Simulation summary

Compound  Symmetry  Case  lab value  Functional  Result
Zn4SbAsI2  I-42m  -  -  HSE06  computed minimum vertical gap between the valence and conduction bands 2.17 eV
NiCr<sub>2</sub>O<sub>7</sub>  P6<sub>3</sub>/m, No. 176  -  -  r2SCAN+U  G 23 GPa; Young's modulus (Y) 54 GPa
LiO<sub>3</sub>  Imm2, No. 44  -  volume 9.78 Å³/atom (diffraction)  r2SCAN  mean atomic volume 10 Å3/atom
Ta<sub>4</sub>CN<sub>3</sub>  Pm-3m, No. 221  -  -  r2SCAN, from the optical spectrum  intraband plasma energy ħω_p 9.65 eV
AlB<sub>2</sub>  P6/mmm, No. 191  start: PBEsol  -  G₀W₀@PBEsol  excited-electron lifetime at 2 eV from one-shot GW on top of PBEsol 18.2 fs; electron inelastic mean free path at 2 eV (G0W0 on top of PBEsol) 23.0 nm; G0W0/PBEsol hot-hole lifetime at 2 eV 22.9 fs; PBEsol+G₀W₀ inelastic mean free path (IMFP) of 2 eV holes 25.1 nm; electron inelastic mean free path at 5 eV (G0W0 on top of PBEsol) 4.2 nm
TaW<sub>3</sub>O<sub>9</sub>F<sub>3</sub>  R32, No. 155  -  -  r2SCAN  lowest principal plasma energy 3.38 eV; intermediate-to-maximum principal plasma frequency ratio 0.90; solar absorptance of a flat surface 64 %; T<sub>vis</sub> (daylight, 200 nm thick film) 4 %; plasmonic quality factor −ε<sub>1</sub>/ε<sub>2</sub> at 555 nm 0.00; optical reflectivity at a wavelength of 555 nm 12 %
Sc<sub>3</sub>BiSb<sub>2</sub>  P-3m1, No. 164  start: r²SCAN  -  G₀W₀@r2SCAN  Z(E<sub>F</sub>) from r2SCAN-based G0W0 0.69; quasiparticle band narrowing at the Fermi energy (G₀W₀ on top of r²SCAN) -14 %; G0W0 occupied bandwidth (r2SCAN starting point) 5.06 eV
CaZrO<sub>3</sub>  R-3c, No. 167  gap: G0W0  -  the Bethe-Salpeter equation (on r2SCAN's bands)  E<sub>b</sub>^BSE (lowest singlet exciton) 0.445 eV; splitting between the lowest singlet and the lowest bright exciton 0.000 meV; offset above S<sub>1</sub> of the lowest singlet exciton that is not optically dark 0.000 meV; total oscillator strength of the lowest bright exciton 0.74 per nm³; oscillator strength of the first bright exciton along its strongest polarization direction 2.2 per nm³; ΔE<sub>ST</sub> 73.7 meV
BaNiO2  Cmcm  temperature: 300  -  r2SCAN+U  lattice thermal conductivity along the most conductive direction at 300 K (BTE, r2SCAN+U) 12.10 W/m-K; orientation-averaged κ<sub>ph</sub> at 300 K with all elements monoisotopic (Boltzmann transport, r2SCAN with a Hubbard U correction) 6.09 W/m-K; four-phonon scattering fraction for heat-carrying modes at 300 K from the Boltzmann transport equation with r2SCAN+U 14.7 %; Λ<sub>50</sub> (r2SCAN+U phonon BTE, 300 K) 8.9 nm; κ<sub>ph</sub>,a (300 K, r2SCAN+U BTE) 2.67 W/m-K; κ<sub>lat</sub>,b (300 K, BTE, r²SCAN+U) 2.73 W/m-K
SrPt2O4  P42/mmc  -  -  r2SCAN  formation enthalpy -1.3 eV/atom
Ir<sub>4</sub>GeSi<sub>3</sub>  Pm, No. 6  -  -  r2SCAN  spin polarization of the current (negative for minority spin) 0.00 %; minimum plasma frequency over all directions 2.24 eV; ω<sub>p</sub> (maximum over directions) 6.31 eV; resistivity–mean free path product 14.0 10⁻¹⁶ Ω m²; best-axis resistivity scaling figure of merit ρ<sub>0</sub> × λ 7.6 10⁻¹⁶ Ω m²; highest ρλ among the transport axes 36.7 10⁻¹⁶ Ω m²
GdYO<sub>2</sub>Te  I4mm, No. 107  -  -  r2SCAN  G 41 GPa; Young's modulus (Y) 106 GPa
Zn2InPSe2  P3m1  -  -  r2SCAN+rVV10  theoretical density 5.10 g/cc; energy relative to competing phases 19 meV/atom; energy of cohesion 3.14 eV/atom
Ti<sub>2</sub>Rh<sub>5</sub>Ga  Pbam, No. 55  -  -  r2SCAN  mean atomic volume 14 Å3/atom
ZnMnO<sub>2</sub>  Pmn2<sub>1</sub>, No. 31  (110) slab  -  r2SCAN  γ<sub>surf</sub> 1.1 J/m2
Cs<sub>3</sub>SrBiZrTe<sub>3</sub>  P2<sub>1</sub>/c, No. 14  temperature: 300  -  Boltzmann equation in r2SCAN  mean κ<sub>lat</sub> at T = 300 K obtained by solving the phonon Boltzmann equation with r2SCAN force constants 0.19 W/m-K; lattice thermal conductivity along the least conductive direction at 300 K (BTE, r2SCAN) 0.18 W/m-K; max-to-min anisotropy ratio of the phonon thermal conductivity at 300 K from r²SCAN BTE calculations 1.13; mean relative phonon linewidth at 300 K (r2SCAN) 4.9 %; relative coherence contribution to the lattice thermal conductivity at 300 K (r2SCAN) 54 %